First-principles data

| Formula | Symmetry | Case | Theory | Result | experiment |
|---|---|---|---|---|---|
| ordered Hf0.25Ti0.75Si | Pm, No. 6 | - | PBE | density of states within about 0.2 eV of the Fermi level 0.300 states/eV per atom | - |
| ordered Sc0.5Al0.5N | R3m, No. 160 | at 1.5 GPa | PBEsol | theoretical band gap 2.94 eV | - |
| Bi-IV | Cmce | -0.75% biaxial strain in the (100) plane | PBEsol | lattice constant a 11.33 Å; lattice constant b 6.564 Å; lattice constant c 6.572 Å; density 11.36 g/cm³; mean distance to the nearest neighbour 3.301 Å; shortest distance from Bi to its first shell of neighbours 3.245 Å | Bi (Cmce): a = 4.53, c = 4.87 Å (film, 1 layer, 295 K, STM, on the paper's own axes); unstrained Bi (R-3m): density = 9.78 g/cm³ (printed as specific gravity) |
| MnPtAs | F-43m, No. 216 | on the lattice of MnPtSb | PBE | density of states within about 0.2 eV of the Fermi level 0.343 states/eV per atom; mean Fermi velocity 5.976 10⁵ m/s; spin polarisation near the Fermi level 49.10 %; largest spin moment on one atom 3.977 μB; Drude plasma energy (mean over directions) 4.067 eV; resistivity times mean free path, ρλ (mean over directions) 18.32 10⁻¹⁶ Ω m² | - |